Q: What does vdW-DF3-opt2 give for rhombohedral BaPdCdGa (space group R3m, #160) (-1% uniaxial strain along [0001])?
A: The cell volume per atom is 26 Å^3/atom.

Task: estimate the PET-OMAD-S (machine-learned potential) result for rhombohedral In$_{2}$Al$_{3}$As$_{3}$P$_{2}$ (space group R3m, #160).
Answer: cell volume per atom 24 Å^3/atom

Task: estimate the HSEsol result for tetragonal TaIr (space group P4/mmm, #123).
Answer: cell volume per atom 15 Å^3/atom
In experiments on TaIr (Pmma), the volume is 15.47 Å³/atom (diffraction).

Task: estimate the HSE result for monoclinic Sn$_{4}$AsI$_{5}$ (space group C2/m, #12).
Answer: cell volume per atom 38 Å^3/atom

Task: estimate the WC result for tetragonal In$_{2}$SbTe (space group P4/mmm, #123).
Answer: cell volume per atom 28 Å^3/atom

Task: estimate the rev-vdW-DF2 result for RuGa2 (space group Fddd).
Answer: cell volume per atom 14 Å^3/atom

Q: What does SevenNet-0 (machine-learned potential) give for AgCuAl (space group Fmmm)?
A: The cell volume per atom is 16 Å^3/atom.

Task: estimate the GGA-PBEsol result for orthorhombic ordered Ge$_{0.25}$Si$_{0.75}$O$_{2}$ (space group Pmmm, #47).
Answer: cell volume per atom 8 Å^3/atom

Q: What does r²SCAN give for orthorhombic GaAl$_{3}$N$_{3}$P (space group Amm2, #38) (at 3 GPa)?
A: The cell volume per atom is 13 Å^3/atom.

Q: What does PET-MAD-S 1.6 (machine-learned potential) give for orthorhombic ordered Ge$_{0.75}$Si$_{0.25}$ (space group Pmma, #51) (+1.5% biaxial strain in the (010) plane)?
A: The cell volume per atom is 23 Å^3/atom.

Q: What does r²SCAN give for tetragonal SrRh$_{2}$B$_{2}$N (space group I4/mmm, #139) (at 5 GPa)?
A: The cell volume per atom is 12 Å^3/atom.

Q: What does GGA-PBEsol give for orthorhombic ScPdAg (space group Cmcm, #63)?
A: The cell volume per atom is 17 Å^3/atom.

Q: What does GGA-PBEsol give for tetragonal CaZn$_{3}$Al$_{4}$ (space group P4/mmm, #123)?
A: The cell volume per atom is 18 Å^3/atom.

Q: What does HSE give for orthorhombic Ag$_{2}$HgSnS$_{2}$Se$_{2}$ (space group Fmm2, #42)?
A: The cell volume per atom is 27 Å^3/atom.

Task: estimate the GGA-PBEsol result for BeCd2ZnS4 (space group R3m).
Answer: cell volume per atom 21 Å^3/atom

Q: What does CHGNet 0.3.0 (machine-learned potential) give for Co4AlIn2Ge (space group Pmmm)?
A: The cell volume per atom is 14 Å^3/atom.